Simulation summary

crystal & space group & case & theory & remark & result & measured \\
\hline
W2ReO9 & Cmmm & neutral O vacancy (site 2 of 4), 24-atom cell, from the pure elements & rSCAN & doubtful: it includes the strain energy of another functional's geometry & formation energy 4.4 eV & - \\
TiTaAl4 & Amm2 & - & PET-MAD-S 1.6 (machine-learned potential) & - & shear modulus (Hill average) 81.15 GPa; Young's modulus (Hill average) 197.2 GPa; Poisson's ratio (Hill average) 0.215; longitudinal speed of sound in a polycrystal 6.140 km/s; transverse speed of sound in a polycrystal 3.701 km/s; elastic Debye temperature 486.3 K & - \\
Ta5NbN6 & Pm & neutral N vacancy (site 1 of 6), 24-atom cell, from the pure elements & PET-OMat-S (machine-learned potential) & - & formation energy 2.8 eV & - \\
CdHg4Se5 & I-4m2 & (100) surface, 4.4 Å film & r2SCAN+D3(BJ) & doubtful: it includes the strain energy of another functional's geometry & surface energy 0.3 J/m2 & - \\
orthorhombic S1 Se1 Sn1 & Imma & (110)-oriented surface, 5.3 Å film & r²SCAN & - & electron affinity 4.7 eV & - \\
perovskite BaZrS$_{3}$ & - & (001)-oriented surface, 3.5 Å film & MACE-MPA-0 (machine-learned potential) & - & surface energy 0.7 J/m2 & - \\
tetragonal Th$_{2}$Al intermetallic & I4/mcm & (101)-oriented surface, 13.5 Å film & r²SCAN & - & theoretical band gap 0.0 eV & bulk Th2Al (C16 (Al2Cu type), I4/mcm): band gap = 0 eV (a metal, no gap) \\
orthorhombic gallium aluminum antimonide GaAl$_{4}$Sb$_{5}$ & Imm2 & (100)-oriented surface, 6.5 Å film & PBEsol & - & surface energy 0.6 J/m2 & - \\
NbWTe4 & P-6m2 & neutral W vacancy, 24-atom cell, from the pure elements & LDA & doubtful: it includes the strain energy of another functional's geometry & formation energy 2.2 eV & - \\
triclinic indium aluminum gallium nitride InAl$_{2}$Ga$_{3}$N$_{6}$ & P1 & - & PET-MAD-S 1.6+D3(BJ) (machine-learned potential) & - & longitudinal speed of sound in a polycrystal 7.740 km/s; transverse speed of sound in a polycrystal 4.374 km/s; elastic Debye temperature 640.7 K & - \\
rock-salt HfC & Fm-3m & - & MACE-MPA-0 (machine-learned potential) & - & volume 13 Å³/atom & - \\
hexagonal tantalum tungsten nitride TaW$_{2}$N$_{3}$ & P$\bar{6}$m2 & (11$\bar{2}$0)-oriented surface, 8.7 Å film & PET-OMat-S (machine-learned potential) & - & surface energy 1.9 J/m2 & - \\
zincblende ZnS & F$\bar{4}$3m & - & PET-OMat-S+D3(BJ) (machine-learned potential) & - & volume 19 Å³/atom & volume = 19.09 Å³/atom (diffraction) \\
trigonal As1 Ga3 P2 & P3m1 & (11$\bar{2}$0)-oriented surface, 7.8 Å film & WC & - & electron affinity 4.2 eV & - \\
Si5C & I-4m2 & Ge substituting for Si (site 2 of 3), 1 in 45 & PBEsol & - & density of states within about 0.4 eV of the Fermi level 0.107 states/eV per atom & - \\
trigonal Ca2 H1 N1 & P$\bar{3}$m1 & (11$\bar{2}$0)-oriented surface, 10.4 Å film & LAK & - & ionization energy 2.7 eV & - \\
rutile MoO2 & P42/mnm & (001) surface, 6.7 Å film & LDA & - & work function 4.2 eV & MoO2 (P21/c): work function = 5.9 eV (photoemission spectroscopy) \\
cubic tin lead selenide SnPb$_{3}$Se$_{4}$ & Pm$\bar{3}$m & - & TPSS & - & theoretical band gap 0.0 eV & - \\
orthorhombic Co$_{3}$Pd intermetallic & Pmmm & (110)-oriented surface, 4.1 Å film & PBEsol & - & surface energy 2.1 J/m2 & - \\
GeSiO4 & P21 & (001) surface, 14.1 Å film & HSE06@PBE & - & ionization energy 9.4 eV & - \\
monoclinic lithium copper iron chloride Li$_{4}$CuFeCl$_{8}$ & C2/m & - & PET-OMat-S (machine-learned potential) & - & formation energy -1.5 eV/atom & - \\
cubic Br1 H4 N1 & P$\bar{4}$3m & (110)-oriented surface, 8.4 Å film & r²SCAN & - & surface energy 0.2 J/m2 & - \\
orthorhombic FeCoPd intermetallic & Imm2 & - & r²SCAN & - & density of states within about 0.4 eV of the Fermi level 0.823 states/eV per atom; spin polarisation near the Fermi level -69.61 %; largest spin moment on one atom 3.023 μB & - \\
orthorhombic barium tin germanide BaSnGe$_{2}$ & Cmcm & (001)-oriented surface, 7.8 Å film & LDA & - & work function 4.1 eV & - \\
orthorhombic As1 Nb2 P1 & Imm2 & (010)-oriented surface, 6.8 Å film & WC & - & work function 4.7 eV & - \\
LiF & Fm-3m & neutral Li interstitial, 54-atom cell, Li-rich & PBEsol & - & formation energy 5.1 eV & - \\
Ag5Pb2O6 & P-31m & N substituting for O, 16.7% N & PBE & doubtful & density of states within about 0.4 eV of the Fermi level 0.131 states/eV per atom & - \\
monoclinic As2 Ga2 In3 P3 & Cm & (010)-oriented surface, 4.1 Å film & PBE & - & electron affinity 3.6 eV & - \\
TiAlO3 & R3c & (11-20) surface, 5.0 Å film & MACE-MPA-0 (machine-learned potential) & - & surface energy 1.1 J/m2 & - \\
HfZr2SnO8 & P-1 & - & SevenNet-l3i5 (machine-learned potential) & - & shear modulus (Hill average) 85.21 GPa; Young's modulus (Hill average) 223.3 GPa; highest zone-centre vibration of the computed cell 741.1 cm⁻¹; energy of mixing from HfZr3O8 and HfSn3O8 in the C2/m structure 8.638 meV/atom & - \\
monoclinic Mn1 P1 Se3 & C2/m & atomically thin sheet, 1 layer & rev-vdW-DF2 & - & cleavage energy 0.3 J/m2 & - \\
trigonal magnesium zinc cadmium telluride Mg$_{3}$Zn$_{2}$CdTe$_{6}$ & P31m & (10$\bar{1}$0)-oriented surface, 20.1 Å film & r²SCAN & - & surface energy 0.3 J/m2 & - \\